{"compound": "PdSiS3", "space_group": "C2/m", "system": "Au incorporated on the Pd sublattice (AuPd), 1 of 6 replaced", "method": "r²SCANh", "theoretical widest gap near the Fermi level [eV]": 0.887, "theoretical gap between filled and empty levels [eV]": 0.747, "net spin moment of the cell [μB]": 1, "largest spin moment on one atom [μB]": 0.335}
{"compound": "Ga6AlBAs8", "space_group": "Pm", "system": "neutral As-on-Al antisite, 64-atom cell", "method": "HSE", "remark": "doubtful", "theoretical widest gap near the Fermi level [eV]": 0.706}
{"compound": "SrZnO2", "space_group": "P3121", "method": "DD-RSH-CAM", "theoretical widest gap near the Fermi level [eV]": 5.531, "theoretical gap between filled and empty levels [eV]": 5.531, "measured": "SrZnO2 (Pnma): band gap = 3.95 eV (nanostructure, optical absorption edge)"}
{"compound": "CuZn2P2O8", "space_group": "P-1", "method": "HSE", "remark": "doubtful", "theoretical widest gap near the Fermi level [eV]": 3.936}
{"compound": "AgIn2Te3I", "space_group": "Cm", "system": "Cl incorporated on the Te sublattice (ClTe) (next to 3 In), 16.7% Cl doping", "method": "HSE", "theoretical widest gap near the Fermi level [eV]": 0.326, "theoretical gap between filled and empty levels [eV]": 0.000}
{"compound": "alpha-Si3N4", "system": "Ag incorporated on the Si sublattice (AgSi) (site 1 of 2), 1 of 24 replaced", "method": "r²SCAN", "theoretical widest gap near the Fermi level [eV]": 3.900, "theoretical gap between filled and empty levels [eV]": 0.447, "measured": "undoped Si3N4 (P31c): optical gap = 5.6 eV (powder, diffuse reflectance edge)"}
{"compound": "TlHfS2F", "space_group": "P21/m", "method": "HSE", "theoretical widest gap near the Fermi level [eV]": 2.224, "theoretical gap between filled and empty levels [eV]": 2.224}
{"compound": "Sc2GaAl2N5", "space_group": "R-3m", "system": "neutral Al antisite on the Ga site (AlGa), simulation box of 40 atoms", "method": "rev-vdW-DF2", "theoretical widest gap near the Fermi level [eV]": 1.129, "theoretical gap between filled and empty levels [eV]": 1.129}